Calculated properties

rhombohedral CdCl$_{2}$ in R$\bar{3}$m, ultrathin sheet, 1 ML by revPBE+D3(BJ) => E$_{vac}$ − E$_{VBM}$ 7.92 eV
rhombohedral GeSb$_{2}$STe$_{3}$ in R3m, ultrathin sheet, 1 ML by r2SCAN+rVV10 (remark: doubtful) => E$_{vac}$ − E$_{VBM}$ 4.61 eV
tetragonal PbO in P4/nmm, ultrathin sheet, 2 monolayers by DFT (LDA) => E$_{vac}$ − E$_{VBM}$ 4.62 eV
orthorhombic MgNaF$_{3}$ in Pnma, (001) surface, slab thickness = 8.0 Å by PBEsol+D3(BJ) => E$_{vac}$ − E$_{VBM}$ 7.98 eV
PtTe$_{2}$, ultrathin sheet by DFT-PBEsol => E$_{vac}$ − E$_{VBM}$ 4.77 eV
rhombohedral ordered Cd$_{0.5}$Zn$_{0.5}$Se in R3m, (11$\bar{2}$0) surface, slab thickness = 4.1 Å by DFT-PBEsol => E$_{vac}$ − E$_{VBM}$ 5.78 eV
Si$_{2}$CO$_{2}$, ultrathin sheet by DFT-HSE06 => E$_{vac}$ − E$_{VBM}$ 8.00 eV
trigonal ordered In$_{0.5}$Ga$_{0.25}$Al$_{0.25}$N in P3m1, (11$\bar{2}$0) surface, slab thickness = 6.7 Å by HSE06@PBE => E$_{vac}$ − E$_{VBM}$ 6.19 eV
monoclinic HfSSe in Cm, ultrathin sheet, 2 monolayers by r2SCAN+D3(BJ) => E$_{vac}$ − E$_{VBM}$ 6.13 eV
tetragonal ordered MgS$_{0.5}$Se$_{0.5}$ in P4/mmm, (110) surface, slab thickness = 8.0 Å by DFT (LDA) => E$_{vac}$ − E$_{VBM}$ 5.58 eV
rhombohedral GeTe, (11$\bar{2}$0) surface, slab thickness = 10.4 Å by HSE06@PBE => E$_{vac}$ − E$_{VBM}$ 4.80 eV
trigonal MgGeN$_{2}$ in P3m1, (11$\bar{2}$0) surface, slab thickness = 4.9 Å by DFT-PBE => E$_{vac}$ − E$_{VBM}$ 5.21 eV
chalcopyrite ZnSiAs$_{2}$, (110) surface, slab thickness = 4.0 Å by DFT-PBE => E$_{vac}$ − E$_{VBM}$ 5.44 eV
ordered GaSe$_{0.625}$S$_{0.375}$, ultrathin sheet by HSE06@PBE (remark: doubtful) => E$_{vac}$ − E$_{VBM}$ 6.41 eV
tetragonal LaSi$_{2}$NbO$_{8}$ in I$\bar{4}$m2, (100) surface, slab thickness = 6.9 Å by HSE06@PBE => E$_{vac}$ − E$_{VBM}$ 8.32 eV
monoclinic ZnMg$_{2}$O$_{3}$ in C2/m, (010) surface, slab thickness = 9.1 Å by DFT-PBE => E$_{vac}$ − E$_{VBM}$ 5.16 eV
CsI, slab model of the (001) surface, roughly 8 angstroms thick by HSE03 => E$_{vac}$ − E$_{VBM}$ 6.01 eV
monoclinic CsBSe$_{3}$ in P2$_{1}$/c, (001) surface, slab thickness = 6.1 Å by DFT-PBE => E$_{vac}$ − E$_{VBM}$ 4.50 eV
monoclinic ordered Hf$_{0.5}$Zr$_{0.5}$S$_{2}$ in P2/m, ultrathin sheet, 1 ML by vdW-DF-cx => E$_{vac}$ − E$_{VBM}$ 6.31 eV
hexagonal ordered KBeAs$_{0.5}$P$_{0.5}$ in P$\bar{6}$m2, (11$\bar{2}$0) surface, slab thickness = 3.8 Å by DFT-PBEsol => E$_{vac}$ − E$_{VBM}$ 3.49 eV
CdTe, slab model of the (110) surface, ≈12 Å thick, Te → Se substitution at the outermost Te sites by DFT-r2SCAN => E$_{vac}$ − E$_{VBM}$ 5.68 eV
RbO in Immm, (100) surface, 8.3 Å film by HSE06@PBE => E$_{vac}$ − E$_{VBM}$ 3.24 eV
orthorhombic In$_{3}$P$_{2}$As in Imm2, (100) surface, slab thickness = 8.3 Å by DFT (LDA) => E$_{vac}$ − E$_{VBM}$ 5.28 eV
4H-SiC in P6$_{3}$mc, (10$\bar{1}$0) surface, H-passivated thin film, t = 5.4 Å by DFT (LDA) => E$_{vac}$ − E$_{VBM}$ 5.07 eV
beta-GaSe in P63/mmc, sheet, 3 layers by r2SCAN+D3(BJ) => E$_{vac}$ − E$_{VBM}$ 5.56 eV [lab value: GaSe (P-6m2): ionisation energy = 5.4 eV (ultraviolet photoemission in ultrahigh vacuum)]
quartz (SiO$_{2}$) in P3$_{2}$21, (0001) surface, slab thickness = 9.1 Å by PBE0@PBE => E$_{vac}$ − E$_{VBM}$ 10.16 eV [lab value: SiO2 (amorphous): ionisation energy = 9.4 eV]
rhombohedral ordered In$_{0.5}$Al$_{0.5}$P$_{0.5}$Sb$_{0.5}$ in R3m, (11$\bar{2}$0) surface, slab thickness = 8.6 Å by DFT-r2SCAN => E$_{vac}$ − E$_{VBM}$ 5.31 eV
orthorhombic BiF$_{3}$, (001) surface, slab thickness = 7.6 Å by DFT-HSE06 => E$_{vac}$ − E$_{VBM}$ 8.73 eV
trigonal AlIn$_{2}$P$_{2}$As in P3m1, (11$\bar{2}$0) surface, slab thickness = 10.4 Å by DFT-PBE => E$_{vac}$ − E$_{VBM}$ 5.27 eV
Ga4PAsSb2 in Cm, (010) surface, 4.1 Å film by DFT-PBEsol => E$_{vac}$ − E$_{VBM}$ 5.07 eV
rhombohedral Sb2Se3 in R-3m, sheet, 1 layer by DFT-HSE06 => E$_{vac}$ − E$_{VBM}$ 5.76 eV [lab value: Sb2Se3 (orthorhombic, Pbnm setting, Pnma): ionisation energy = 5.13 eV ((100) face, XPS valence band edge and secondary electron cut-off)]
trigonal ordered Ga$_{0.5}$Al$_{0.5}$P$_{0.5}$Sb$_{0.5}$ in P3m1, (11$\bar{2}$0) surface, slab thickness = 8.2 Å by DFT (LDA) => E$_{vac}$ − E$_{VBM}$ 5.26 eV